Computed values

RuRh3Ga4 [Im-3m] | r2SCAN meta-GGA | volumetric mass density 10.62 g cm⁻³ | energy relative to the most stable decomposition products -9 meV atom⁻¹ | E_coh per atom 4.92 eV per atom | DOS at the Fermi level 0.24 per eV per atom
Rb2Te2 [No. 10] | HSE06 hybrid DFT | calculated E_gap 1.28 eV
Fe5Zr [No. 216], double counting: fixed, kelvin: 1200 | PBEsol+DMFT at 1200 K with a fixed double counting, paramagnetic | DMFT spectral gap in the paramagnetic state 0.0 eV | DMFT long-time local moment along one axis in the paramagnetic state, maximum over sites 2.5 μ_B | maximum instantaneous local moment along a single axis (DMFT) 2.75 μ_B
PtF4 [No. 15], NSP calculation | r²SCAN+rVV10 | bulk modulus B 31 GPa
CdBe2As2 [No. 164] | r2SCAN meta-GGA | V/N 16.8 Å3/atom
LuO2H [No. 62] | r²SCANh | calculated direct band gap 5.83 eV | volumetric mass density 7.62 g cm⁻³ | energy relative to the most stable decomposition products 19 meV atom⁻¹
V8O7F2 [No. 164] | r²SCAN+U+rVV10 | heat of formation -2.27 eV per atom
RbKFe2O4 [P21] | r2SCAN meta-GGA | magnetization M 0.00 μB/atom
NaBF4 [No. 121] | HSE06 hybrid DFT | V/N 12.2 Å3/atom [experiment: NaBF4 (Cmcm): volume 12.11 Å³/atom (diffraction)]
Sc2Br3 [No. 12] | r²SCAN+rVV10 | V/N 27.8 Å3/atom
CsRaF3 [R3c] | HSE06 hybrid DFT | calculated E_gap 7.08 eV
ZrBrCl [Pnma] | DFT (PBE) | magnetization M 0.00 μB/atom
orthorhombic NbSrO3 | r2SCAN meta-GGA | V/N 13.1 Å3/atom [experiment: volume 13.07 Å³/atom (diffraction)]
NbNi2KO6 [No. 149] | r²SCAN+rVV10 | largest atom-resolved magnetic moment 1.59 μ_B | magnetization 0.00 T | energy change from FM to the most stable non-FM ordering -1 meV per magnetic atom
TiCl3 [Immm] | r²SCAN+rVV10 | volumetric mass density 2.47 g cm⁻³ | energy relative to the most stable decomposition products 197 meV atom⁻¹ | E_coh per atom 4.00 eV per atom [experiment: TiCl3 (hexagonal): density 2.64 g/cm³ (298 K); TiCl3 (phase not stated): cohesive energy 3.93 eV per atom (heats of formation)]
L12 InZr3 | a learned potential, at 300 K with vibrations, on a structure that the potential relaxed and DFT didn't | V(300 K) from an ML potential including phonons 21.99 Å3/atom [experiment: volume 22.18 Å³/atom (diffraction)]
Fe2LiAs2 [No. 4] | r2SCAN meta-GGA | magnetization M 0.00 μB/atom
SnSr2S4 [No. 55] | r2SCAN meta-GGA | V/N 25.4 Å3/atom [experiment: SnSr2S4 (Ama2): volume 26.61 Å³/atom (diffraction)]
Ge2O3Cl2 [R-3] | r²SCAN+D4 | energy relative to the most stable decomposition products 146 meV atom⁻¹
GdLuOsPt [F-43m] | r2SCAN meta-GGA | volumetric mass density 15.00 g cm⁻³ | energy relative to the most stable decomposition products 169 meV atom⁻¹ | E_coh per atom 6.21 eV per atom | DOS at the Fermi level 0.28 per eV per atom
MoN [No. 187], NSP calculation | r2SCAN meta-GGA | heat of formation -0.46 eV per atom [experiment: MoN (phase not stated): formation enthalpy -70 kJ/mol]
Bi2Pt2Mg [No. 139] | r2SCAN meta-GGA | V/N 21.5 Å3/atom
Fe2YLaI [No. 156] | DFT (PBE) | magnetization M 0.40 μB/atom
CrBeF4 [No. 15] | r²SCANh | magnetization M 0.67 μB/atom
H3BOF4 [No. 9] | DFT (PBE) | calculated E_gap 7.39 eV
RbAlSe2O8 [No. 2] | HSE06 hybrid DFT | calculated E_gap 5.65 eV
AgCd2InS4 [Cm] | HSEsol | magnetization M 0.00 μB/atom
Pb5S4Br2 [No. 12] | r²SCAN+rVV10 | V/N 29.4 Å3/atom
Ga2Ru3Ni3Gd4 [No. 12] | r2SCAN meta-GGA | V/N 17.0 Å3/atom
perovskite CrCaO3 | HSE06 hybrid DFT | heat of formation -2.43 eV per atom
Co5Ce2B2 [No. 166] | r2SCAN meta-GGA | calculated E_gap 0.00 eV
RuB [No. 187] | r2SCAN meta-GGA | heat of formation -0.36 eV per atom